Calculated properties

DFT-PBEsol run on Rh2ZnAl [P4/mmm, #123] finished: direction-averaged ρλ = 11.79 10⁻¹⁶ Ω m², bulk resistivity × MFP, basal plane = 11.29 10⁻¹⁶ Ω m², ρλ along the c-axis = 12.91 10⁻¹⁶ Ω m², Poisson's ratio (Voigt–Reuss–Hill average) = 0.285, speed of sound (longitudinal, polycrystalline) = 6.051 km s⁻¹, transverse acoustic velocity vT in polycrystalline form = 3.316 km s⁻¹
HISS run on Mo2IrNi [Pmm2, #25] finished: theoretical energy gap = 0.00 eV
MACE-MPA-0 (machine-learned potential) run on Ta5Pt [Cmmm, #65] finished: formation energy per atom = -0.19 eV/atom
DFT-r2SCAN run on lithium aluminum diselenide (LiAlSe2) [P-3m1, #164] finished: mh* (harmonic average over directions) = 0.497 m₀
DFT-HSE06 run on RbFeSe2 [I-4m2, #119] (remark: not the ground state; doubtful: it relaxed to a cell whose proportions differ from the given one's by over 8%) finished: max. atomic spin moment ms = 3.973 μB; vs expt.: RbFeSe2 (C2/c): ordered moment 2.66 μB (powder, for Fe, neutron diffraction)
PET-OMat-S (machine-learned potential) run on BaZnGa [Imm2, #44] (remark: without LO-TO splitting) finished: highest Γ-point phonon frequency = 139 cm-1
DFT-r2SCAN run on YHf2Rh3 [P4/mmm, #123] finished: lowest optical phonon frequency at Γ (imaginary shown as negative) = 52.77 cm-1
vdW-DF2 run on CdInSbS [R3m, #160] finished: formation energy per atom = -0.39 eV/atom
DFT (LDA) run on Ti2CuGe [P4/mmm, #123] finished: volume = 13.9 Å³ per atom
DFT-r2SCAN run on Si2GeSn [Fmm2], +1% uniaxial strain along [001] finished: longest Ge–neighbour distance in the first coordination sphere = 2.598 Å, average Poisson strain = -0.281 %
DFT-HSE06 run on CaAl2SeTe3 [P1, #1] finished: electron effective mass = 0.62 m₀
DFT-PBEsol run on L12 Pt3In [Pm-3m, #221], +1.6% biaxial strain parallel to (111) (remark: without LO-TO splitting) finished: highest Γ-point phonon frequency = 184 cm-1
DFT-r2SCAN run on InGaSb2 [P3m1] finished: volume = 32.0 Å³ per atom
DFT-PBEsol run on ordered AlZr0.5Ti0.5 [P4mm, #99] (remark: without LO-TO splitting) finished: highest Γ-point phonon frequency = 319 cm-1
DFT-r2SCAN run on MgZnSn2As4 [I-4, #82] finished: lowest optical phonon frequency at Γ (imaginary shown as negative) = 65.30 cm-1
DFT-PBEsol run on SnGe7Si4 [P1, #1], -1.6% biaxial strain parallel to (001) finished: volume = 22.1 Å³ per atom
DFT-PBEsol run on Zr2VB4 [Immm], +2.4% biaxial strain in the (001) plane, other dimensions held finished: lowest optical phonon frequency at Γ (imaginary shown as negative) = 170.0 cm-1
DFT-r2SCAN run on ordered Mg0.125Zn0.875O [P3m1, #156], -3% biaxial strain parallel to (0001) finished: a-axis lattice constant = 6.283 Å, c lattice constant = 5.352 Å, mass density = 5.535 g cm⁻³, average nearest-neighbour interatomic distance = 1.949 Å, minimum first-shell coordination distance d_min of O = 1.937 Å, longest O–neighbour distance in the first coordination sphere = 1.960 Å
r2SCAN+SOC run on HfTi5Mo2Ga4 [C2/m] finished: density of states within about 0.4 eV of the Fermi energy = 0.523 states/eV per atom, alloy formation enthalpy from the Cmmm parent compounds Ti3MoGa2 and Hf3MoGa2 = 30.99 meV per atom
DFT-PBEsol run on HfGeSi2O8 [Immm, #71] finished: transverse acoustic velocity vT in polycrystalline form = 4.651 km s⁻¹, θD from elastic constants = 729.8 K
DFT (LDA) run on B2NP [R3m, #160], -0.75% biaxial strain parallel to (0001) (remark: doubtful: the gap is so narrow that the bands may be crossed or inverted) finished: theoretical smallest valence-to-conduction band gap at the same k-point = 1.457 eV
DFT-HSE06 run on chalcopyrite zinc tin diphosphide, uniaxially strained by +1.6% along [001] finished: lowest optical phonon frequency at Γ (imaginary shown as negative) = 86.93 cm-1
DFT-r2SCAN run on CaPbHf2O6 [Imm2, #44], +3% biaxial strain parallel to (100) finished: volume = 13.9 Å³ per atom
DFT-PBEsol run on NbPtSi [P4/nmm, #129] finished: formation energy per atom = -0.69 eV/atom
EAM (force field) run on Ni3Au3Pd2 [C222, #21] finished: transverse acoustic velocity vT in polycrystalline form = 1.618 km s⁻¹, θD from elastic constants = 224.0 K
DFT-PBEsol run on InAl5P3N3 [P3m1, #156] finished: formation energy per atom = -0.55 eV/atom
HSE06+D3(BJ) run on Sc3AsS2Se4 [Cm, #8], uniaxially strained by +1.5% along [010] finished: theoretical energy gap = 1.37 eV
DFT-PBEsol run on Cu2P [Fm-3m, #225] finished: density of states within about 0.2 eV of the Fermi energy = 0.382 states/eV per atom, average vF = 7.924 10⁵ m/s, modulus of rigidity (Hill average) = 52.42 GPa, isotropic Young's modulus in the Voigt–Reuss–Hill (VRH) scheme = 139.8 GPa, elastic stiffness c11 = 195.0 GPa, elastic stiffness c12 = 112.8 GPa
DFT-r2SCAN run on strontium disilicide (SrSi2) [P6_3/mmc, #194] finished: resistivity ρ at 300 K = 23.8 μΩ·cm
DFT-HSE06 run on AlSn3C3N [Pm, #6] (remark: without LO-TO splitting) finished: highest Γ-point phonon frequency = 726 cm-1
rVV10 run on InGa5Te3Se3 [Cm, #8], uniaxially strained by -1% along [010] (remark: without LO-TO splitting) finished: highest Γ-point phonon frequency = 269 cm-1
rev-vdW-DF2 run on germanium disulphide-II finished: formation energy per atom = -0.41 eV/atom; vs expt.: GeS2 (P21/c): formation enthalpy -125 kJ/mol (at 298 K, by fluorine bomb calorimetry)